formula, symmetry, system, method, remark, result, experiment
InAsAlP3, P3m1, -, PET-OMat-S (machine-learned potential), -, volume 23.3 Å³/atom, -
rock-salt InP, Fm-3m, -, PBEsol, -, density 5.957 g/cc; average nearest-neighbor distance ⟨d_NN⟩ 2.729 Å; a-axis length 5.458 Å; P-site bond length averaged over the 6 nearest neighbours 2.729 Å, "InP (zincblende, F-43m): density 4.8 g/cm³"
zinc-blende AlP, F-43m, +2% biaxial strain in the (001) plane, PBEsol, -, G_VRH 45.59 GPa; isotropic Young's modulus in the Voigt–Reuss–Hill (VRH) scheme 115.0 GPa; E_strain 6.151 meV/atom; mean in-plane normal stress in the tension-positive convention 2.372 GPa; Hill-averaged Poisson ratio 0.261, -
InAlN2, P3m1, -1.6% biaxial strain in the (0001) plane, PBEsol, -, calculated energy band gap 0.88 eV, "Al0.5In0.5N (alloy, wurtzite, P63mc): optical gap 2.56 eV (film, sputtered on sapphire, degenerate n-type 10^20-10^21 cm-3, Burstein-Moss shifted)"
kotulskite (PdTe), -, -, PET-OMat-S (machine-learned potential), without LO-TO splitting, top zone-centre optical mode 168 cm⁻¹, -
β-brass (CuZn), Pm-3m, -, PBEsol, -, single-crystal elastic constant C44 100.3 GPa; Hill-averaged Poisson ratio 0.375, "C44 82.4 GPa (experiment), Poisson's ratio 0.356 (298 K, adiabatic, Hill average of single-crystal elastic constants, ultrasonic)"
tetragonal PtS, -, -, PET-OMat-S (machine-learned potential), -, volume 19.0 Å³/atom, volume 18.36 Å³/atom (diffraction)
Li2CaPbO4, I-42m, -, LAK, -, electron band mass 0.59 m_e, -
TiCuAl₄, I4/mmm, -, r2SCAN, -, c-axis resistivity scaling figure of merit (ρ_0λ) 7.083 10⁻¹⁶ Ω m², -
wurtzite InN, P6₃mc, +4.5% biaxial strain in the (0001) plane, HSEsol, "doubtful: the step to a band edge, which was taken from another method's bands, may not hold here", calculated direct band gap 0.358 eV, unstrained InN (P63mc): band gap 0.7 eV (approximate)
Zn2STe, R3m, -0.5% uniaxial strain along [0001], LDA, -, directionally averaged hole effective mass (harmonic mean) 0.195 m_e; E_strain 0.176 meV/atom; uniaxial tensile stress (negative in compression) -0.488 GPa, -
NaI, Fm-3m, at 1 GPa, PBE, -, directionally averaged hole effective mass (harmonic mean) 0.762 m_e, -
CsCdH3, Pm-3m, -, SCAN, -, volume 15.7 Å³/atom, -
hexagonal ZnS, -, -1% biaxial strain in the (0001) plane, r2SCAN, -, directionally averaged hole effective mass (harmonic mean) 0.478 m_e; E_strain 2.174 meV/atom; mean in-plane normal stress in the tension-positive convention -1.696 GPa, "unstrained ZnS (P63mc): hole mass 0.49 m_e (in the basal plane, top)"
In2GaN3, Immm, -, AM05, doubtful: the gap is so narrow that the bands may be inverted, electron band mass 0.08 m_e, -
Ti2Ga, P63/mmc, -4.5% biaxial strain in the (0001) plane, PBEsol, -, volume 14.6 Å³/atom, unstrained Ti2Ga (P63/mmc): volume 16.15 Å³/atom (diffraction)